We ran r²SCAN on Mg2AgAl [P63/mmc] (on the lattice of Mg2PdAl) and found that its calculated band gap is 0.00 eV.
We ran GGA-PBEsol on Hf2CrN3 [Immm] ((001) biaxial strain, ε∥ = +1.5%, ε⊥ = 0) and found that its lowest q = 0 optical phonon frequency ν_opt (minus sign if imaginary) is 129.0 1/cm.
When VCrNi10 [C2/m] is calculated with GGA-PBEsol, the volume is 10.5 Å³ per atom.
We ran SCAN+rVV10 on Ba2ZnIn [Fm-3m] and found that its volume is 35.6 Å³ per atom.
We ran r²SCAN on ordered Ga0.625Al0.375As [P3m1] (remark: without LO-TO splitting) and found that its highest-frequency Γ mode without LO–TO splitting is 387 1/cm.
We ran PET-OMat-S (machine-learned potential) on TaZn7 [Fm-3m] and found that its bulk modulus is 91 GPa.
We ran PET-OMAD-S (machine-learned potential) on ordered In0.25Ga0.75S [Pm] and found that its bulk modulus is 27 GPa.
When B3N2P [R32] is calculated with rev-vdW-DF2, the lowest q = 0 optical phonon frequency ν_opt (minus sign if imaginary) is 26.25 1/cm.
When tungsten carbide [P2_1/m] is calculated with GGA-PBEsol, the cell parameter a is 3.026 angstrom, the lattice parameter b is 2.965 angstrom, the cell parameter along the c axis is 5.117 angstrom, the ρ_calc is 14.83 g/cm³, the mean NN distance is 2.124 angstrom and the average distance from W to its 5 nearest neighbors is 2.134 angstrom. Measurements on WC (hexagonal, P-6m2) find a density of 15.77 g/cm³ (theoretical).
When WZrS2Se2 [P3m1] is calculated with optB88-vdW, the lowest q = 0 optical phonon frequency ν_opt (minus sign if imaginary) is 21.67 1/cm.
We ran rMS-RPBEl on β-diniobium nitride [P-31m] and found that its ΔEf is -0.86 eV per atom. When it is measured, the formation enthalpy is -255.6 kJ/mol (298.15 K, combustion bomb calorimetry).
We ran r²SCAN on Mg2HfO4 [C2/m] (biaxial ε∥ = -2.25%, (100) plane) and found that its energy difference ΔE with respect to the unstrained lattice is 10.88 meV atom⁻¹ and its average in-plane normal stress (+ tensile, − compressive) is -6.090 GPa.